DFT results

DFT (r2SCAN) run on 4H-zinc sulfide, substitutional Te impurity at the S site (Te_S) (site 1 of 2), 1 in every 16 substituted finished: a-axis lattice constant = 3.842 Å, c lattice constant = 12.57 Å, average distance from the dopant site to its 4 nearest neighbors = 2.543 Å, change in average atomic volume = 2.624 %
DFT (r2SCAN) run on La8Ge5Bi (I-4), substitutional Si impurity at the Ge site (Si_Ge) (site 1 of 2), 1 in every 10 substituted finished: a-axis lattice constant = 9.498 Å, c lattice constant = 9.434 Å, average distance from the dopant site to its 8 nearest neighbors = 3.250 Å, change in average atomic volume = -0.090 %
hybrid DFT (HSE06) run on alpha-NiMoO4 (C2/m) finished: a-axis lattice constant = 9.600 Å, unit-cell edge length b = 8.787 Å, c lattice constant = 7.629 Å, ∠(a, c) of the conventional cell = 114.0 ° [lab value: a = 9.592, b = 8.755, c = 7.655 Å (powder, X-ray diffraction, on the paper's own axes)]
DFT (PBEsol) run on SnGeSi2O8 (P-4), H substituting for O (next to 1 Si), 1 in 16 finished: a-axis lattice constant = 5.077 Å, c lattice constant = 7.867 Å, mean shortest interatomic distance from the doping site = 1.525 Å, change in average atomic volume = 1.692 %